Calculated properties

Sr4AlGa5 (Amm2); PET-OMAD-S (machine-learned potential); formation enthalpy: -0.44 eV atom⁻¹
MnFe₃PtNi₃ (P4mm, no. 99), (110) slab, 5.5 Å thin film; r²SCAN; magnetic moment: 1.98 μB/atom
Ta₄ZnC₂P (P-6m2, no. 187), Ga substituting for Zn (GaZn), substitution level 1/4; mBEEF; density of electronic states g(E) within roughly 0.4 eV on either side of the Fermi level: 0.317 states/eV per atom
2H-MoS2 (P63/mmc); r2SCAN+rVV10; a: 3.173 Å; c lattice constant: 12.44 Å [measured: a = 3.16, c = 12.295 Å (hexagonal MoS2 type)]
Ti₃Te, (111)-cut slab, ~7 Å thick, outermost Ti replaced by Sn; HSE; work function Φ: 3.87 eV
RuIr₃ (P4/mmm, no. 123), (110) slab, 9.5 Å thin film; r²SCAN (remark: doubtful); density of electronic states g(E) within roughly 0.2 eV on either side of the Fermi level: 0.959 states/eV per atom
Ba2Pd4SbBi3 (C222), Pb substituting for Bi (4-fold site), 1 in 9; r²SCAN; density of electronic states g(E) within roughly 0.4 eV on either side of the Fermi level: 0.506 states/eV per atom
Ni₅Si₂ (Cccm, no. 66), (010) slab, 11.0 Å thin film; HSE03 (remark: doubtful: it includes the strain energy of another functional's geometry); surface energy σ: 2.10 J m-2
TaWCo4 (P63mc), (10-10) surface, 4.0 Å film; GGA-PBEsol; surface energy σ: 3.23 J m-2
rutile-type zirconium dioxide; G0W0+BSE; binding energy of the lowest Q = 0 exciton: 0.495 eV; RI at 589 nm (incl. excitons): 2.170 [measured: ZrO2 (cubic, Fm-3m): refractive index = 2.16]
Cr₂ZrS₄, (001)-cut slab, approximately 11 Å thick, indexed in the ordered unit cell, with O on the outermost S sites; GGA-PBEsol; mean nearest-neighbor separation: 2.172 Å; thickness t measured between outermost atomic centres: 8.907 Å; nearest-neighbour separation between a substitutional atom and the host film: 1.965 Å
Fe₆SiGe₂ (P-62m, no. 189), (10-10) slab, 16.7 Å thin film; HSE (remark: doubtful: it includes the strain energy of another functional's geometry); surface energy σ: 1.22 J m-2
RhGaSe₃, 2D sheet; GGA-PBEsol; electron affinity (EA): 4.73 eV
Cd₂Zn₄S₅Se (Pm, no. 6), Al substituting for Cd (AlCd) (next to 3 S and 1 Se), substitution level 1/4; r²SCAN; substitutional energy: 0.76 eV
NbSn₂ (I4/mmm, no. 139), (001) slab, 18.5 Å thin film; GGA-PBEsol; work function Φ: 3.95 eV
La2Ir4GaSi3 (C222), Ca substituting for La, 1 in 6; rev-vdW-DF2; density of electronic states g(E) within roughly 0.4 eV on either side of the Fermi level: 0.510 states/eV per atom
TaNiAl₂, (110)-cut slab, approximately 8 Å thick, indexed in the ordered unit cell, with Ga on the outermost Al sites; r²SCAN; work function Φ: 4.40 eV
Y₂Sn₃Sb (I4₁/amd, no. 141), In substituting for Sn (InSn) (12-fold site), substitution level 1/12; GGA-PBEsol; density of electronic states g(E) within roughly 0.4 eV on either side of the Fermi level: 0.408 states/eV per atom
HfMoN₂ (P-6m2, no. 187), neutral Mo interstitial (Moᵢ), 32 atoms per supercell; GGA-PBEsol; largest atomic shift in the host crystal: 1.180 Å
Na₃Ca₃InP₄ (P6₃mc, no. 186); r²SCAN; a: 9.355 Å; c lattice constant: 7.104 Å [measured: a = 9.358, c = 7.148 Å (200 K, diffraction)]
NbNi (P4/nmm, no. 129); r²SCAN; a: 3.156 Å; c lattice constant: 5.775 Å; volumetric mass density: 8.752 g/cm³; mean nearest-neighbor separation: 2.577 Å; average distance from Nb to its 14 nearest neighbors: 2.880 Å
TaMoN (P4/nmm, no. 129), (101) slab, 11.4 Å thin film; optB88-vdW; work function Φ: 4.40 eV
Pb₆Se₅Te (P-3m1, no. 164), (10-10) slab, 7.5 Å thin film; r²SCAN; electron affinity (EA): 4.06 eV
CrMoCN (P3m1, no. 156), (11-20) slab, 4.2 Å thin film; MACE-MPA-0 (machine-learned potential); surface energy σ: 2.23 J m-2
CrRh2 (P63/mmc), (10-10) surface, 4.6 Å film; GGA-PBEsol (remark: doubtful); mean nearest-neighbor separation: 2.440 Å; film thickness t from the outermost nuclear positions: 3.278 Å; smallest interatomic separation: 2.395 Å
IrPt₃Si₄ (Pm, no. 6), Ag substituting for Pt (AgPt) (site 3 of 3), 16.7% Ag-doped; r²SCAN; density of electronic states g(E) within roughly 0.4 eV on either side of the Fermi level: 0.223 states/eV per atom
beta-technetium trichloride, 2D sheet, 3L; TASK; density of electronic states g(E) within roughly 0.2 eV on either side of the Fermi level: 0.826 states/eV per atom
Mg2SiO4 (P-3m1), Se substituting for Si, 1 in 6; DD-PBE0; computed maximum bandgap in the neighbourhood of the Fermi energy: 6.186 eV; computed HOMO-LUMO gap: 6.186 eV [measured: undoped Mg2SiO4 (forsterite, Pnma): band gap = 7.8 eV]
KS (dipotassium disulfide) (P-62m, no. 189); r²SCAN; m_e*: 0.51 m₀
Mo2SSe2Te (C2/m), sheet, 2 layers; DFT-LDA; VBM depth below vacuum: 5.95 eV
Hf2N (Pnnm), (001) surface, 6.4 Å film; BEEF-vdW; work function Φ: 3.58 eV
ZrTa₅Ru₆ (P2/m, no. 10); PET-MAD-S 1.6 (machine-learned potential); cell volume per atom: 16.0 Å³ per atom